Calculated properties

SevenNet-l3i5 (machine-learned potential) gives Sc2SbS in R-3m a formation energy from the elements of -1.4 eV per atom.
PET-OMAD-S+D3(BJ) (machine-learned potential) predicts that TaNb2VO10 in Cm (under 8 GPa) has an average volume per atom of 11 A^3/atom.
DFT (PBEsol) predicts that Ti4Co2AgIn4 in P2/m (remark: doubtful: the average over energy may be far from the value at the Fermi level itself, and can even change the other way) has a N(E) within ~0.4 eV of E_F of 0.724 states/eV per atom.
TASK gives RbLi2BrCl2 in Immm (-0.8% uniaxial strain along [010]) (remark: doubtful) a directional harmonic mean hole mass ⟨1/m_h*⟩⁻¹ of 1.881 mₑ.
EAM (force field) predicts that Au7Pb in Fm-3m has a bulk modulus B_0 of 130 GPa.
hybrid DFT (HSE06) predicts that Co2WAl2 in I4/mmm has a N(E) within ~0.2 eV of E_F of 0.232 states/eV per atom, a near-E_F spin polarization of -85.13 % and a highest spin moment of any atom of 1.718 μB.
DFT (PBEsol) gives BaPdF5 in Immm a formation energy from the elements of -2.4 eV per atom.
DFT (PBEsol) predicts that Al3SbAs2 in P-3m1 has a formation energy from the elements of -0.2 eV per atom.
DFT (r2SCAN) gives Hf4AuHgC2 in P-6m2 an average volume per atom of 17 A^3/atom.
r²SCAN+D4 gives demicheleite-(Br) (bismuth sulfobromide) (remark: doubtful) a directional harmonic mean hole mass ⟨1/m_h*⟩⁻¹ of 0.967 mₑ.
PBEsol+DMFT gives NbSeS in R-3m a highest long-lived on-site d-electron moment in the paramagnetic (PM) phase of 0.159 μB, a maximum short-time (τ = 0) d-shell moment of 1.707 μB and a quasiparticle mass renormalisation of 1.120.
DFT (PBEsol) gives Ca2MgSbBi in Cmc2_1 (remark: doubtful: the gap is so narrow that the bands may be crossed or inverted) a calculated E_g^dir of 0.418 eV.
evGW@r²SCAN gives Ba3ZnSe4 in R-3c (+1.6% [0001] uniaxial strain, lateral dimensions fixed) a calculated E_g^dir of 3.228 eV and a median optical transition energy of 6.976 eV.
DFT (PBEsol) gives CdZrSi2O7 in C2 an average volume per atom of 12 A^3/atom.
DFT-LDA gives C2N4O4S3 in C2/c (biaxially strained by -2% in the (001) plane) an electron band mass of 3.04 mₑ.
rSCAN predicts that TiPtGa in P6_3/mmc has an average volume per atom of 15 A^3/atom.
PET-MAD-S 1.6 (machine-learned potential) predicts that barium thioaluminate in I422 has a min. optical phonon freq. at Γ (imag. as negative) of 58.40 cm⁻¹.
mBEEF predicts that In3Al5Sb7As in R3m (remark: doubtful: it includes the strain energy of another functional's geometry) has a formation energy from the elements of -0.3 eV per atom.
DFT-LDA predicts that diindium pentatelluride in Cmc2_1 (remark: doubtful: it includes the strain energy of another functional's geometry) has a formation energy from the elements of -0.2 eV per atom. In the lab, In2Te5 (phase not stated) shows a formation enthalpy of -45.8 kcal/mol (298 K).
HSE06+D3 gives molybdenum hexafluoride in P-31m (under 2 GPa) a density ρ of 3.760 g/cm3, an avg. NN distance r_NN of 1.819 angstrom, a min. Mo–1NN distance of 1.819 angstrom and a longest center-to-vertex distance in the Mo coordination polyhedron of 1.819 angstrom. As measured, MoF6 (orthorhombic, Pnma) at ambient pressure has a density of 3.393 g/cm³ (173.83 K).
DFT (PBEsol) predicts that ordered Ge0.25Si0.75O2 in P2/m has a lattice parameter along the a axis of 4.248 angstrom, a lattice parameter b of 2.734 angstrom, a c of 8.518 angstrom, a density ρ of 4.782 g/cm3, an avg. NN distance r_NN of 1.792 angstrom and a cell angle beta (conventional cell) of 90.27 degrees.
DFT (r2SCAN) gives ScCu2Zn in Pm-3m a density ρ of 6.714 g/cm3, an avg. NN distance r_NN of 2.579 angstrom and a lattice parameter along the a axis of 6.170 angstrom.
TASK predicts that yttrium tantalate in Cmc2_1 has a calculated E_g^dir of 4.894 eV. In the lab, YTaO4 (C2/c) shows a band gap of 5.0 eV (transmittance).
SevenNet-0 (machine-learned potential) predicts that Sr5Cu in P4/mmm has a VRH shear modulus G of 4.86 GPa, an isotropic Young's modulus in the Voigt–Reuss–Hill (VRH) scheme of 13.10 GPa, a C11 of 30.30 GPa, a C12 of 3.25 GPa, a C13 of 10.30 GPa and a C33 of 20.48 GPa.
DFT-LDA gives TaPtSe4 in P2/m a N(E) within ~0.2 eV of E_F of 0.520 states/eV per atom.
EAM (force field) predicts that FePdNi in C2/m (remark: doubtful: it relaxed to a cell whose proportions differ from the given one's by over 8%) has an average volume per atom of 13 A^3/atom.
SG4 predicts that Ta3B2 in P4/mbm (-3% biaxial strain in the (110) plane) has a N(E) within ~0.2 eV of E_F of 0.270 states/eV per atom, a ΔE vs. the undeformed cell of 41.70 meV atom⁻¹ and an average in-plane normal stress (+ tensile, − compressive) of -18.87 GPa.
DFT (PBEsol) gives Au2CuAgIn4Te8 in Amm2 (+3% biaxial strain in (001), no Poisson relaxation) a ΔE vs. the undeformed cell of 16.38 meV atom⁻¹ and an average in-plane normal stress (+ tensile, − compressive) of 2.707 GPa.
HSE06+D3(BJ) gives C10H8N2S in P-1 (at 4.5 GPa) a calculated band gap of 3.7 eV.
hybrid DFT (HSE06) gives Ag2ScAsSe4 in Imma (remark: doubtful: it includes the strain energy of another functional's geometry) a formation energy from the elements of -0.7 eV per atom.
AM05+SOC predicts that dibarium ferrite in P4/mmm (remark: not the ground state) has a N(E) within ~0.2 eV of E_F of 0.597 states/eV per atom, a highest spin moment of any atom of 3.339 μB and a largest magnitude of the atomic orbital moment μ_L of 0.050 μB. Experiment gives BaFeO2.5 (monoclinic vacancy-ordered perovskite, P21/c) an ordered moment of 3.8 μB (for Fe, 300 K, neutron powder diffraction).
DFT (r2SCAN) gives PbCu3InS4 in Ama2 a directional harmonic mean hole mass ⟨1/m_h*⟩⁻¹ of 0.666 mₑ and a median optical transition energy of 4.121 eV.